Compound  Space group  Case  measured  Method  Remark  Highest optical phonon frequency at Γ [cm⁻¹]
hexagonal diamond Si  -  +0.5% uniaxial strain along [0001]  unstrained Si (4-layer polytype, P63/mmc): highest zone-centre phonon 516 cm⁻¹ (powder, Raman at room temperature)  r²SCAN  without LO-TO splitting  513
Bi3SbSe2Te4  R3m, no. 160  -  -  GFN1-xTB (tight binding)  without LO-TO splitting  218
GaInMgO4  R3m, no. 160  -  -  PET-MAD-S 1.6 (machine-learned potential)  without LO-TO splitting  668
Zr7Mo  P4/mmm  -  -  PET-OMat-S (machine-learned potential)  without LO-TO splitting  178
Br6Cs2KMo  Fm-3m, no. 225  on the lattice of Cs2KMoCl6  -  PBEsol  without LO-TO splitting  275
In7P2As3Sb2  R3m  -2.25% uniaxial strain along [1-100]  -  PBEsol  without LO-TO splitting  305
C2Sc2Ta  C2/c, no. 15  -  -  MACE-MPA-0 (machine-learned potential)  without LO-TO splitting  646
WCrN  P4/nmm  -  -  r²SCAN  without LO-TO splitting  578
ordered Cs0.5Rb0.5H2N  Pm, no. 6  -  -  PBEsol  without LO-TO splitting  3347
CdI2-type SiS2  P-3m1  -  SiS2 (bulk chain structure of edge-sharing tetrahedra, Ibam): highest zone-centre phonon 630 cm⁻¹ (Raman)  HSE06+D3(BJ)  without LO-TO splitting  601
chalcopyrite InLiS2  I-42d, no. 122  -  InLiS2 (Pna21): highest zone-centre phonon 400.4 cm⁻¹ (single crystal, polarized infrared reflectivity fit)  PET-OMat-S+D3(BJ) (machine-learned potential)  without LO-TO splitting  402
Ag2BaF2MgTe2  P4mm, no. 99  -  -  r²SCAN  without LO-TO splitting  273
Te2V  P-6m2, no. 187  on the lattice of MoTe2  -  rVV10  without LO-TO splitting  282
Bi2S6Sr  P-31m, no. 162  -  -  r²SCAN  without LO-TO splitting  300
Li2O  P42/mnm  -1.2% biaxial strain in the (110) plane  unstrained Li2O (antifluorite, Fm-3m): highest zone-centre phonon 520 cm⁻¹ (powder, Raman spectroscopy)  r2SCAN+D3(BJ)-ATM  without LO-TO splitting  747
m-HfO2  -  at 6 GPa  HfO2 (P21/c) at ambient pressure: highest zone-centre phonon 773 cm⁻¹ (Raman scattering)  r²SCAN  without LO-TO splitting  782